Al2PSb (space group R3m), -4.5% biaxial strain in the (10-10) plane
functional: MS1
calculated energy gap: 0.32 eV

monoclinic MnF<sub>2</sub>Cl<sub>2</sub> (space group P2/c), external pressure of 4.5 GPa
functional: r²SCAN+rVV10
remark: doubtful: differences from other cells or methods may come from unequal k-meshes, smearings or other settings
largest atomic spin magnetic moment: 2.568 μ_B

zinc-blende BP, +2% uniaxial strain parallel to [110]
functional: HSE06+BSE
index of refraction at 589 nm (excitons included): 3.230
observed: unstrained BP (F-43m): refractive index = 3 (at 632.8 nm, 298 K, Brewster angle)

SrAgCuSi2 (space group I-4m2)
functional: r2SCAN meta-GGA
average volume per atom: 18.8 Å^3/atom

rhombohedral WAl<sub>5</sub> (space group R-3c)
functional: AM05
remark: doubtful: it includes the strain energy of another functional's geometry
heat of formation: -0.14 eV per atom

orthorhombic ordered Ba<sub>0.5</sub>Sr<sub>0.5</sub> (space group Pmmn)
functional: HSE12s
calculated energy gap: 0.00 eV

rhombohedral ordered In<sub>0.5</sub>Al<sub>0.5</sub>N (space group R3m), +3% equibiaxial strain in (10-10)
functional: r2SCAN meta-GGA
average volume per atom: 13.4 Å^3/atom

cubic FrCsAgGaCl<sub>6</sub> (space group F-43m)
functional: PET-MAD-S 1.6 (machine-learned potential)
bulk modulus: 32 GPa

IrRhHgGa (space group F-43m)
functional: PET-OMAD-S (machine-learned potential)
Hill shear modulus: 36.75 GPa
VRH-averaged elastic modulus E: 103.8 GPa
elastic constant C<sub>11</sub>: 240.2 GPa
elastic constant C<sub>12</sub>: 177.4 GPa
elastic constant C<sub>44</sub>: 40.82 GPa
polycrystalline Poisson's ratio ν (Hill average): 0.413

wurtzite GaN (space group P63mc), +1.2% uniaxial strain along [1-100]
functional: Tersoff (force field)
average volume per atom: 11.4 Å^3/atom
observed: unstrained GaN (P63mc): volume = 11.52 Å³/atom (diffraction)

cubic Mo (space group Fd-3m)
functional: DFT (PBEsol)
average volume per atom: 15.9 Å^3/atom
observed: Mo (Im-3m): volume = 15.58 Å³/atom (diffraction)

trigonal ordered Mg<sub>0.125</sub>Zn<sub>0.875</sub>S (space group P3m1)
functional: DFT (PBEsol)
Θ<sub>D</sub> (elastic): 347.3 K

rhombohedral Cd<sub>3</sub>Be<sub>2</sub>SSe<sub>4</sub> (space group R3m)
functional: DFT (PBEsol)
remark: doubtful
direction-averaged optical dielectric constant: 6.977
isotropically averaged refractive index n(λ → ∞): 2.642

Al2S3 (space group Imm2), on the lattice of Al2Se3
functional: HSE06 hybrid DFT
calculated E<sub>g</sub> (direct): 3.255 eV
observed: unstrained Al2S3 (P61): band gap = 4.1 eV

orthorhombic TiZrTa<sub>2</sub>N<sub>4</sub> (space group Pmm2)
functional: DFT (PBEsol)
electron-phonon resistivity at 300 K: 23.3 μΩ·cm

orthorhombic Zr<sub>2</sub>PtPd (space group Cmmm)
functional: r2SCAN meta-GGA
N(E) within ~0.2 eV of E<sub>F</sub>: 1.013 states/eV per atom
average v<sub>F</sub>: 4.542 10⁵ m/s

monoclinic MgWO<sub>4</sub>, applied [100]–[010] shear of +1.12%
functional: HSEsol
calculated energy gap: 4.79 eV
observed: unstrained MgWO4 (P2/c): band gap = 4.95 eV (77 K, excitation threshold of thermally stimulated luminescence)

wurtzite BN, uniaxially strained by -4.5% along [11-20], zero transverse strain
functional: r2SCAN meta-GGA
calculated energy gap: 5.27 eV
observed: unstrained BN (phase not stated): band gap = 5.9 eV (298 K)

monoclinic In<sub>3</sub>Y<sub>2</sub>SbTe<sub>6</sub> (space group Cm)
functional: r2SCAN meta-GGA
heat of formation: -0.81 eV per atom

rhombohedral KLi<sub>2</sub>Sb (space group R-3m)
functional: HSE12
calculated energy gap: 1.37 eV

tetragonal Nb<sub>2</sub>RuAg (space group P4/mmm)
functional: HSE06 hybrid DFT
average volume per atom: 16.1 Å^3/atom

monoclinic ordered In<sub>0.25</sub>Ga<sub>0.75</sub>N (space group Pm)
functional: DFT-LDA
calculated energy gap: 1.10 eV
observed: In0.25Ga0.75N (alloy, wurtzite, P63mc): band gap = 2.71 eV (film, spectroscopic ellipsometry)

tetragonal Hg<sub>3</sub>SeTe<sub>2</sub> (space group P-4m2), in the Cd<sub>3</sub>SeTe<sub>2</sub> lattice
functional: r²SCANh
calculated energy gap: 0.00 eV

trigonal HfNbSnC (space group P-3m1)
functional: DFT (PBEsol)
remark: without LO-TO splitting
highest phonon wavenumber at q = 0 (without LO–TO splitting): 633 1/cm